First-principles data

At the r2SCAN+U level, V₃CaO₈ in P2₁/m shows a shear modulus μ of 48 GPa and an E of 120 GPa. According to r2SCAN+rVV10, Sn₇CrHg₈Ag₁₆Se₈S₂₄ in Cm has a shear modulus μ of 12 GPa and an E of 35 GPa. According to r²SCAN, GdPd3 in Pm-3m has a shear modulus μ of 57 GPa and an E of 150 GPa. At the r²SCAN level, ZnGdCsTe₃ in Cmcm shows a shear modulus μ of 11.6 GPa and an E of 29 GPa. According to r²SCAN, PdV₆Ge in Pm3̄ has a shear modulus μ of 86 GPa and an E of 219 GPa. At the r²SCAN level, Ca₃TeO₆ in P2₁/c shows a shear modulus μ of 69 GPa and an E of 175 GPa. At the r²SCAN level, Pd₂LaO₄ in I4₁/a (no spin) shows a shear modulus μ of 42.3 GPa and an E of 116 GPa. At the r²SCAN level, Hf3Pd2In3 in P-62m shows a shear modulus μ of 49 GPa and an E of 131 GPa. According to r²SCAN, Zn₂Sr in Imma has a shear modulus μ of 16 GPa and an E of 42 GPa. According to r²SCAN, Ta₂Ba₂O₇ in Imma has a shear modulus μ of 88 GPa and an E of 222 GPa. At the r²SCAN level, RuRh2 in I4/mmm shows a shear modulus μ of 185 GPa and an E of 459 GPa. At the r2SCAN+rVV10 level, NaAgBi in P4/nmm shows a shear modulus μ of 8 GPa and an E of 22 GPa. According to r2SCAN+rVV10, Sn₆SiO₈ in F4̄3m has a shear modulus μ of 23 GPa and an E of 58 GPa. At the r2SCAN+rVV10 level, yttrium aluminium monoclinic (Al₂Y₄O₉) shows a shear modulus μ of 70 GPa and an E of 182 GPa. According to r²SCAN, AlNb₄Sb₂ in I4/mcm has a shear modulus μ of 79 GPa and an E of 196 GPa. At the r²SCAN level, monoclinic HfO₂ shows a shear modulus μ of 103 GPa and an E of 265 GPa. In experiments on HfO2 (P21/c), the shear modulus is 109.2 GPa (powder, sonic resonance at room temperature) and the Young's modulus is 246 GPa (monoclinic, ceramic, 298 K). According to r2SCAN+rVV10, Sn₇PdAg₁₆Se₁₆S₈ in P1 has a shear modulus μ of 10 GPa and an E of 28 GPa. According to r2SCAN+rVV10, Ge₄TeSe₃ in P3m1 has a shear modulus μ of 21 GPa and an E of 52 GPa. According to r²SCAN, padmaite (PdBiSe) has a shear modulus μ of 31 GPa and an E of 82 GPa. According to r2SCAN+U+rVV10, V4O7 in P-1 has a shear modulus μ of 92 GPa and an E of 243 GPa. At the r²SCAN level, HfTi3N4 in Pm-3m shows a shear modulus μ of 190 GPa and an E of 468 GPa. According to r²SCAN, Co₅TiSc₂B₂ in P4/mbm has a shear modulus μ of 123 GPa and an E of 300 GPa. At the r²SCAN level, In₅Pd₂Sc₄ in Pbam shows a shear modulus μ of 33 GPa and an E of 87 GPa. At the r²SCAN level, TcBi₂₃Te₂₄Se₂₄ in Cm shows a shear modulus μ of 6 GPa and an E of 16 GPa. At the r²SCAN level, Y3ZnGa2 in P-3m1 shows a shear modulus μ of 41 GPa and an E of 104 GPa. At the r²SCAN level, Ti8Sb in I4/mmm shows a shear modulus μ of 46 GPa and an E of 122 GPa. At the r²SCAN level, Al₉Ni₂Na in P6/mmm shows a shear modulus μ of 60 GPa and an E of 146 GPa. According to r2SCAN+rVV10, ScHgCsTe₃ in Cmcm has a shear modulus μ of 16 GPa and an E of 39 GPa. According to r²SCAN, CaZrO3 in R3c has a shear modulus μ of 78 GPa and an E of 200 GPa. As measured, CaZrO3 (Pnma) has a Young's modulus of 180 GPa (ceramic). At the r²SCAN level, NiLa₂P in Cmcm shows a shear modulus μ of 28 GPa and an E of 71 GPa. According to r²SCAN, Sc₅S₂ in C2/c has a shear modulus μ of 28 GPa and an E of 75 GPa. According to r²SCAN, Ir₂ZrSi₂ in P4/nmm has a shear modulus μ of 65 GPa and an E of 178 GPa.